Simulation summary

| crystal | symmetry | case | functional | theoretical direct band gap [eV] | lab value |
|---|---|---|---|---|---|
| ordered In0.75Ga0.25Se0.75S0.25 | P3m1 | P = 1 GPa | HSEsol | 1.226 | - |
| InS | I4/mcm | uniaxial [110] strain of +2.25%, laterally clamped | r2SCAN | 0.489 | unstrained InS (β, orthorhombic): smallest direct gap 2.58 eV |
| wurtzite ZnS | P63mc | -3% uniaxial strain along [1-100] | GLLB-SC | 3.432 | unstrained ZnS (2H, P63mc): band gap 3.91 eV (2 K, gap at Gamma) |
| ordered Ga1.5Al0.5O3 | Cm | ε_biax = -1% in the (010) plane | PBEsol | 2.761 | Ga1.5Al0.5O3 (alloy, monoclinic beta, C2/m): band gap 5.15 eV (film, XPS energy loss onset) |
| paraelectric SbSI | - | uniaxial strain ∥ [010]: -1.2% | r²SCAN+rVV10 | 1.992 | unstrained SbSI (paraelectric, Pnma): smallest direct gap 1.88 eV (along c, 298 K, E parallel to c, absorption edge) |
| ordered Cs0.5Rb0.5SnCl3 | P4/mmm | - | HSE06@PBE | 1.038 | - |
| ordered Ge0.5Si2.5N4 | Pm | - | LDA | 4.124 | - |
| Al3As2Sb | P3m1 | uniaxial strain ∥ [0001]: -1.5% | HSE06@PBE | 1.453 | - |